First-principles data

formula	space group	case	theory	remark	calculated E_g (direct) [eV]	expt.
TiHfO4	Cmmm	-	hybrid DFT (HSE06)	-	3.883	-
GaBAs2	P-6m2	on the lattice of GaBP2	hybrid DFT (HSE06)	-	1.114	-
MgZn3O4	Pm-3m	-	HSE03	-	3.602	MgZn3O4 (alloy, P63mc): band gap = 3.83 eV (film, optical absorption)
wurtzite ZnSe	P63mc	+1.5% biaxial strain in the (0001) plane	rSCAN	-	1.863	unstrained ZnSe (wurtzite, P63mc): band gap = 2.8 eV (300 K, direct)
In2PAs	P-4m2	at 1 GPa	GW (G₀W₀@PBE)	-	0.707	-
calcium fluoride	Pmc21	-	PBE0@PBE	-	9.904	CaF2 (Fm-3m): smallest direct gap = 12.1 eV (far-UV reflectance)
Sr2ZrHfO6	P4mm	-	DFT-PBE	-	3.776	-
PbSrAsI	Pmm2	at 1.5 GPa	hybrid DFT (HSE06)	-	1.643	-
B1 yttrium mononitride	-	-	hybrid DFT (HSE06)	-	1.581	smallest direct gap = 1.45 eV (powder, optical absorption edge)
TaGaBa2O6	Fm-3m	-	GW (G₀W₀@PBE)	-	5.402	-
Ti2SnBa3O9	P4/mmm	-	hybrid DFT (HSE06)	-	3.276	-
Zn8S3Se3Te2	P3m1	-	r2SCAN+D3(BJ)-ATM	-	0.845	-
ZnCdF4	-	nanosheet, +3.6% uniaxial strain along a shortest lattice vector	HSE06@PBE	-	6.324	-
KSbF6	P42/mcm	at 5 GPa	WC	-	4.540	-
InBAsSb	P3m1	-	DFT (r2SCAN)	-	0.223	-
TiZrSn2O6	Amm2	-	hybrid DFT (HSE06)	-	2.737	-
LiKS2	P3m1	-	DFT-PBE	-	1.204	-
LuScSi2O7	C2	+3.6% shear strain between [010] and [001]	HSEsol	-	6.616	-
NiRb2Te2	Immm	+4.5% shear strain between [100] and [010]	HSEsol	-	2.114	-
STO	P4/mbm	-	DFT-PBEsol	-	1.943	SrTiO3 (cubic perovskite, Pm-3m): smallest direct gap = 3.75 eV (Γ-Γ)
MoW3Te8	P-6m2	-3% biaxial strain in the (0001) plane	rev-vdW-DF2	-	1.049	-
CdLi2SiO4	C2/m	-1.2% biaxial strain in the (001) plane	HSE06@PBE	-	4.355	-
GaSc4B2N7	Cm	-	DFT-PBE	-	1.094	-
Sn2GeSeTe2	P-3m1	-	DFT-PBE	doubtful: the gap is so narrow that the bands may be crossed or inverted	0.042	-